Compound  Space group  Case  experiment  Functional  Remark  Volume [Å³ per atom]
BeCu2TiTe4  I-4  -  -  DFT-r2SCAN  -  26.0
ordered Mo0.25W0.75S2  Imm2  -1% uniaxial strain parallel to [100]  -  r2SCAN+D3(BJ)  -  17.8
TaPt6Sn  P4/mmm  -  -  DFT-r2SCAN  -  16.0
Cu2SiSe4  I-42m  -  -  SevenNet-0 (machine-learned potential)  -  22.8
Ga2CrTeO8  Cmmm  -2.4% biaxial strain in the (001) plane  -  SevenNet-0 (machine-learned potential)  -  10.4
C4H5BrN2O  P-1  (001) in-plane biaxial strain of -2%  unstrained C4H5BrN2O (P-1): volume = 11.53 Å³/atom (293 K, diffraction)  r2SCAN+D3(BJ)  -  10.7
TiRuSi  Pnma  +2% uniaxial strain parallel to [010]  unstrained TiRuSi (Ima2): volume = 14.16 Å³/atom (diffraction)  DFT-r2SCAN  -  14.5
Sc4Co2NiZn  R-3m  -  -  HSE03  -  16.0
AsS3F  Pc  -  -  r2SCAN+D3(BJ)  -  23.3
MnFe  P6mm  -  -  DFT-PBEsol  doubtful  10.2
CoInCu4  Pm  -  -  DFT-PBEsol  -  12.7
Mn3WO6  R-3  -1% uniaxial strain parallel to [11-20]  unstrained Mn3WO6 (R-3): volume = 11.96 Å³/atom (diffraction)  DFT-PBEsol  not the ground state  11.6
TiHfZrTaSe8  Cm  -  -  r2SCAN+D3(BJ)  -  23.6
C30H10F6N2O4S2  P21/c  at 4 GPa  C30H10F6N2O4S2 (P21/c) at ambient pressure: volume = 11.15 Å³/atom (296 K, diffraction)  HSE06+D3(BJ)  doubtful: the cell isn't fully relaxed  9.4
CO2  Pbcn  -  CO2 (Pa-3): volume = 14.82 Å³/atom (150 K, diffraction)  HSE06+D3  doubtful: two programs disagree under rVV10  15.6
NbNi8  I4/mmm  (100) in-plane biaxial strain of +0.75%  -  SevenNet-l3i5 (machine-learned potential)  -  11.6
Ca2Au4GaGe3  P-4m2  at p = 2 GPa  -  DFT-r2SCAN  -  19.9
stannite Cu2CdSiTe4  I-42m  -  -  DFT-HSE06  -  28.3
MgScZr  I4mm  -  -  MS0  -  23.6
Hf4Zr2GaBi2  Amm2  -  -  DFT-r2SCAN  -  22.2
CdAlNO  Pmc21  -  -  MACE-MPA-0 (machine-learned potential)  -  13.1
Na2H4InO4Br  P4/nmm  -  -  DFT-HSE06  -  13.9
Cd2NiO3  P-3m1  parallel magnetic moments  -  DFT-PBEsol  -  11.5
CoPdZrSi2  C2  -  -  DFT-r2SCAN  -  14.5